HfZrNb$_2$O$_8$ in I$\bar{4}$2m, no. 121 by DFT-PBEsol -> mixing energy relative to HfNbO$_4$ and ZrNbO$_4$ in the P$\bar{4}$m2 structure 0.014 meV/atom
germanane (germanium monohydride) in P$\bar{3}$m1, no. 164, two-dimensional crystal, 1 layer by r2SCAN+rVV10 -> electron effective mass m* 0.07 m0
Gd2O2Se in P-3m1, (11-20) surface, 3.9 Å film by DFT-PBEsol -> average nearest-neighbour interatomic distance 2.275 Å, geometric slab thickness excluding atomic radii 2.309 Å, minimum distance between any two atoms 2.114 Å
graphite (carbon) in P6$_3$/mmc, no. 194, two-dimensional crystal, 3 layers by DFT (LDA) (remark: doubtful) -> work function Φ 4.52 eV; vs measured: C (graphene, P63/mmc): work function 4.5 eV (monolayer, UPS)
KCu$_4$S$_3$ in P4/mmm, no. 123 by DFT-PBEsol -> unit-cell parameter a 3.805 Å, c 9.154 Å; vs measured: a = 3.899, c = 9.262 Å (KCu4S3 type)
Ga2Al3Sb5 in R3m, neutral O interstitial, 30-atom cell by PBE+D3(BJ) -> theoretical E$_{LUMO}$ − E$_{HOMO}$ 0.000 eV
BaSnF4 in P4/nmm, sheet, 2 layers by DFT-HSE06 -> CBM depth below vacuum 1.87 eV
K10Au2As3P in P3m1 by DFT-PBEsol -> mixing energy relative to K$_5$AuAs$_2$ and K$_5$AuP$_2$ in the P63/mmc structure 0.014 meV/atom